Calculated properties

Formula & Symmetry & System & Method & Result & experimental value \\
\hline
Ag3TeI & Pmn21 & - & r2SCAN+rVV10 & ρ_calc 6.82 g/cm^3; cohesive energy 2.81 eV atom⁻¹ & - \\
cubic Cs₂AuScI₆ & Fm3̄m & - & r2SCAN+rVV10 & me* 0.40 m₀ & - \\
LuY2ScCl6 & Cm & - & DFT-r2SCAN & high-frequency relative permittivity 6.54 & - \\
TiPdGe & F-43m & - & DFT-HSE06 & theoretical direct gap Eg^dir 2.04 eV & - \\
trigonal Li₂BaCdSb₂ & P3m1 & - & DFT-r2SCAN & magnetic moment 0.0 μB/atom & - \\
orthorhombic potassium cuprate(III) & Cmcm & - & DFT-r2SCAN & theoretical direct gap Eg^dir 1.63 eV & - \\
tetragonal Li₂Sc₂Sb₂O & I4/mmm & - & r2SCAN+rVV10 & volume 20 Å^3/atom & - \\
trigonal LiLuTe₂ & P3m1 & - & DFT-HSE06 & theoretical bandgap energy 2.0 eV & - \\
orthorhombic NaAlSeS & Pna2₁ & - & DFT-r2SCAN & ρ_calc 2.70 g/cm^3; formation energy ΔEcp relative to the most competing phases 5 meV atom⁻¹; cohesive energy 3.86 eV atom⁻¹ & - \\
tetragonal calcium nitride fluoride & I4₁/amd & - & r2SCAN+rVV10 & volume 15 Å^3/atom & - \\
La2MgSi3O10 & P-1 & - & DFT-HSE06 & theoretical direct gap Eg^dir 6.72 eV & - \\
orthorhombic CuHgSeBr & Pmma & - & r2SCAN+D4 & smallest energy separation to the next band among states near the valence band maximum 0.00 eV; minimum eigenvalue of the hole effective-mass tensor 0.92 m₀; highest hole effective mass in any crystal direction 28.52 m₀; VB1–VB2 splitting at the VBM 0.15 eV; in-plane hole effective mass anisotropy (max/min) 3.7; minimum in-plane hole mass mh* 0.92 m₀ & - \\
tetragonal silver(I) iodide & P4/nmm & - & DFT-HSE06 & theoretical direct gap Eg^dir 2.38 eV & AgI (wurtzite, P63mc): band gap 2.8 eV (300 K) \\
tetragonal HgInAlTe₄ & I4̄ & - & DFT-r2SCAN & ρ_calc 5.90 g/cm^3; formation energy ΔEcp relative to the most competing phases 6 meV atom⁻¹; cohesive energy 2.66 eV atom⁻¹ & - \\
orthorhombic ThSbTe₂ & Amm2 & - & r2SCAN, from the optical spectrum & Drude plasma energy ħω_p 5.08 eV & - \\
SrCuSF & Cmme & - & DFT-r2SCAN & high-frequency relative permittivity 4.75; lowest optical phonon frequency at Γ 27 1/cm; highest phonon frequency at Γ with the non-analytical term correction 392 1/cm & - \\
rhombohedral calcium nitride hydride & R3̄m & gap: HSE06, wavelength: 589, thickness: 500 & r2SCAN with independent particles and HSE06's gap, at long wavelengths & zero-frequency IPA refractive index n(0) 2.15; static birefringence Δn (IPA) 0.066 & - \\
orthorhombic indium(I) bromide & Cmcm & - & DFT-r2SCAN & minimum vertical gap Eg,dir of the model's initial r²SCAN bands 1.64 eV & smallest direct gap 2.33 eV (2 K, polarised reflection) \\
CaCuO2 & P4/mmm & - & DFT-r2SCAN & maximum on-site magnetic moment 0.47 μB; saturation magnetization 0.00 T; energy by which FM order is favored over the best competing order -40 meV per magnetic atom & ordered moment 0.51 μB (for Cu) \\
V2O5 & Pnma & - & r2SCAN+rVV10 & frequency of the lowest-lying optical mode 58 1/cm; highest phonon frequency at Γ with the non-analytical term correction 1111 1/cm & - \\
Lu2BiAs & P63/mmc & - & DFT-r2SCAN & volume 26 Å^3/atom & - \\
tetragonal Zr₂ReAg & P4/mmm & - & DFT-r2SCAN & volume 19 Å^3/atom & - \\
BaAu5 & P6/mmm & - & r2SCAN+rVV10 & magnetic moment 0.0 μB/atom & - \\
monoclinic Tl₄SnS₄ & P2₁/c & - & r2SCAN+rVV10 & volume 28 Å^3/atom & volume 28.52 Å³/atom (293 K, diffraction) \\